First-principles data

compound  space group  system  theory  calculated E_gap [eV]  lab value
CaCu5-type Cu5Sr  P6/mmm  -2% equibiaxial strain in (0001)  DFT (LDA)  0.00  -
Sn6SiO8  P63mc  [0001] axis strained uniaxially by +1%  HSE06@PBE  2.57  -
Sc2YLaO6  P-6m2  [1-100] axis strained uniaxially by +1%  DFT-PBE  3.16  -
Sr2HfSnO6  Fm-3m  -  rVV10  4.01  -
ferruccite (NaBF4)  Cmcm  -  PBEsol+U  8.06  -
TiW3S2Se6  P3m1  -  optB88-vdW  0.00  -
ZnBe2F6  C222  -  PBE+D3(BJ)  5.96  -
MoSe2  P21/m  -  r2SCAN+D3(BJ)  0.00  MoSe2 (P63/mmc): band gap = 1.1 eV (indirect)
Mo2SeTe3  P3m1  -  revPBE  0.61  -
AuCs3Te  P63/mmc  -  HSE06@PBE  2.71  -
Hg2CdMg2Se5  I-4m2  lattice parameters set to Mg2CdHg2S5 values  DFT-PBE  0.76  -
VCrSe2Te2  P-6m2  -3% equibiaxial strain in (0001)  rev-vdW-DF2  0.00  -
ZrHfO4  P-4m2  [110] axis strained uniaxially by -0.8%  DFT-PBEsol  4.23  -
Rb2Mg2SbBi  P4mm  [001] axis strained uniaxially by +1%  DFT-PBE  0.62  -
ZrTe2  -  two-dimensional (2D) nanosheet, lattice parameters set to TiTe2 values  WC  0.00  -
AlSc2N3  P-3m1  P-3m1 ordered phase, 17% dissimilar pairs  PBE0  1.86  -
NbSe2  -  two-dimensional (2D) nanosheet, strained +0.5% along both in-plane axes  GFN1-xTB (tight binding)  0.00  -
Al2Ga3InN6  Cm  +2% equibiaxial strain in (001)  WC  1.58  -
Mo3WS3Se5  Pm  -  vdW-DF  0.79  -
Sb2Te3  -  two-dimensional (2D) nanosheet, strained -1% along both in-plane axes  DFT-PBE  0.79  -
MnGe3S2Se2  Imm2  -3% biaxial strain in the (001) plane  DFT (LDA)  0.00  -
InTe  P63/mmc  -3.6% equibiaxial strain in (0001), other strain components zero  HSE06@PBE  0.75  InTe (P63/mmc): band gap = 1.8 eV (film, 2 layers, scanning tunnelling spectroscopy)
Al2CuAg  P-6m2  -0.5% equibiaxial strain in (0001)  DFT (r2SCAN)  0.00  -
NiPtGeSi  Pm  [010] axis strained uniaxially by +0.75%  DFT (LDA)  0.00  -
Au7InO4  C2/m  -  DFT-PBE  0.47  -
AlGa7Zn4  Amm2  -  rSCAN  0.00  -
Ca4P2O  I4/mmm  -  LDA (VWN)  1.14  -
cubic SnBaO3  Pm-3m  -  DFT-PBE  0.89  band gap = 3.1 eV (perovskite)
PdNi2  C2/c  +1.6% biaxial strain in the (010) plane, other dimensions held  PW91  0.00  -
MoW2O9  P4/mmm  at a pressure of 2 GPa  SCAN  0.19  -
SnSi3  Cm  -  DFT (LDA)  0.00  -
Ca2AsCl  P3m1  -  DFT-PBEsol  1.68  -